First-principles data

## PbSnSe$_{2}$ [R$\bar{3}$m], +3.6% uniaxial strain along [11-20], other dimensions held
HSE03+SOC results
computed band gap: 0.00 eV

## defect chalcopyrite CdAl2Se4 [I-4], +1.6% biaxial strain in the (001) plane
PBE0@PBE results
computed band gap: 3.63 eV
experimental value: CdAl2Se4 (I-4): optical gap 2.95 eV (assuming a direct transition, at room temperature, by optical transmittance and reflectance, on a single crystal)

## AgNbCl$_{6}$, 2D slab
PBE results
computed band gap: 1.33 eV

## Sr3CaSe4 [Cmmm], -2.4% biaxial strain in the (001) plane
PBE results
computed band gap: 2.06 eV

## ZnBiSbTe$_{4}$, 2D slab
LDA results
computed band gap: 0.32 eV

## InGa$_{2}$Al$_{2}$N$_{5}$ [R3m], -1.5% uniaxial strain along [1-100]
PBEsol results
computed band gap: 0.92 eV

## HfTiSe2Te2 [P3m1]
r2SCAN+rVV10 results
computed band gap: 0.00 eV

## Ca$_{2}$NI [R$\bar{3}$m]
PBEsol+D3(BJ) results
computed band gap: 2.10 eV

## Mo3ReS8 [Pmm2], -3% biaxial strain in the (010) plane, other dimensions held
r²SCAN results
computed band gap: 0.00 eV

## LaSc$_{2}$S$_{4}$Br [P4/mmm], +1.5% shear strain between [001] and [100]
PBEsol results
computed band gap: 0.68 eV

## Hf$_{2}$ZrTiO$_{8}$ [P$\bar{4}$2m], -0.5% biaxial strain in the (001) plane
HSE06 results
computed band gap: 5.19 eV

## tungsten triselenide [P4/mbm], -1.5% biaxial strain in the (001) plane
HSE06@PBE results
remark: doubtful: the step to a band edge, which was taken from another method's bands, may not hold here
computed band gap: 0.79 eV

## YSi2NbO8 [I-4m2]
HSE06@PBE results
computed band gap: 4.86 eV

## Pb$_{4}$S$_{2}$SeTe [Pmm2], at 1 GPa
PBE0@PBE results
computed band gap: 1.03 eV

## Na$_{4}$TeO$_{5}$ [P$\bar{1}$], -3.6% biaxial strain in the (100) plane
PBE results
computed band gap: 2.13 eV

## moissanite-6H (silicon carbide), -0.5% uniaxial strain along [11-20]
HSE06@PBE results
computed band gap: 2.88 eV
experimental value: unstrained SiC (α (mainly 6H), P63mc): band gap 2.86 eV (298 K)

## ordered MoS$_{0.25}$Se$_{1.75}$ [Pm], +2.4% uniaxial strain along [100]
rev-vdW-DF2 results
computed band gap: 0.76 eV

## GeSi$_{5}$ [P3m1]
PBE0@PBE results
computed band gap: 1.71 eV

## ThCrSe3 [Cmcm]
HSE06 results
computed band gap: 0.00 eV

## Sr$_{2}$ScNbO$_{6}$ [P4/mmm]
PBE results
computed band gap: 0.80 eV

## InGaAlN$_{3}$ [Cm], Cm order with 71% unlike pairs
HSE06@PBE results
computed band gap: 2.42 eV

## Mg$_{2}$TiSiO$_{6}$ [R3]
PBEsol0 results
computed band gap: 5.97 eV

## defect chalcopyrite CdIn2Te4 [I-4]
WC results
computed band gap: 0.81 eV
experimental value: band gap 1.27 eV (optical absorption)

## PbLa$_{2}$TiO$_{6}$ [R32], at 6 GPa
r²SCAN results
computed band gap: 1.58 eV

## Mg$_{4}$TiSnO$_{8}$ [F$\bar{4}$3m]
HSE06 results
computed band gap: 4.78 eV

## selenium [P3$_{1}$21]
r2SCAN+D3(BJ) results
remark: doubtful: it relaxed to a cell whose proportions differ from the given one's by over 8%
computed band gap: 1.10 eV
experimental value: band gap 1.8 eV (grey (trigonal))

## SrCoOTe [Cmcm]
HSE06 results
computed band gap: 0.00 eV

## H$_{2}$CdSiO$_{4}$ [Pm]
HSE06 results
computed band gap: 4.06 eV

## CuAl$_{5}$ [Pmmn], at 1.5 GPa
WC results
computed band gap: 0.00 eV

## HfZrSSe$_{3}$ [P3m1]
HSE06 results
computed band gap: 0.92 eV

## In$_{2}$CS [P3m1], +1% biaxial strain in the (0001) plane
r2SCAN+D3(BJ) results
computed band gap: 0.00 eV

## Cd$_{2}$ZnTe$_{3}$ [Cm], +0.5% uniaxial strain along [001]
PBE results
computed band gap: 0.58 eV